How well do first-principles methods describe C10H8Br2N2Zn (P-1)?

Volume
- experiment: 12.84 Å³/atom (191 K, diffraction)
- experiment: 12.79 Å³/atom (172 K, diffraction)
- calculated, r²SCAN+rVV10: 12.04 Å³/atom